Computed values

orthorhombic CuLiNaP in Pmn2_1 / r2SCAN meta-GGA / r2SCAN high-frequency relative permittivity 7.30
hexagonal Au5Ag3Pt4 in P-62m / r2SCAN meta-GGA / bulk modulus 174 GPa
Ca2Hf3Ge4 in Pnma / r2SCAN meta-GGA / total magnetic moment per atom 0.0 μB/atom
NiP2 in Pnnm / r2SCAN meta-GGA / volume 14 Å³/atom [experimental value: NiP2 (C2/c): volume 14.59 Å³/atom (diffraction)]
monoclinic Pb5Na2Cl12 in C2/m / r2SCAN+rVV10 / ρ 4.69 g/cm³ / E_hull (compound itself excluded from the hull) 60 meV per atom / cohesive energy (E_coh) 3.31 eV per atom
tetragonal Cu2SrSiO4 in I-42m / r2SCAN meta-GGA / ρ 5.35 g/cm³ / E_hull (compound itself excluded from the hull) 171 meV per atom / cohesive energy (E_coh) 5.27 eV per atom
hexagonal NiCoThH2 in P6_3/mmc / r2SCAN meta-GGA / formation energy from the elements -0.3 eV per atom
1T-TiSe2, (0001) surface / r2SCAN+rVV10 / γ_surf 0.2 J m⁻²
tetragonal Os2LaGeSi in I4mm / r2SCAN meta-GGA / ρ 11.19 g/cm³ / E_hull (compound itself excluded from the hull) 19 meV per atom / cohesive energy (E_coh) 6.36 eV per atom / density of states at the Fermi level 0.45 per eV per atom
triclinic Sn12Al23AgTe12 in P1 / HSEsol / calculated band gap with SOC 0.69 eV / ρ 4.36 g/cm³ / E_hull (compound itself excluded from the hull) 110 meV per atom
monoclinic PbLi2O3 in C2/m / r2SCAN meta-GGA / shear modulus G 40 GPa / Young's modulus 103 GPa
monoclinic Cu4O5 in C2 / r2SCAN+U+rVV10 / maximum local magnetic moment 0.64 μB / J_s 0.00 T / min(E_non-FM) − E_FM -45 meV per magnetic atom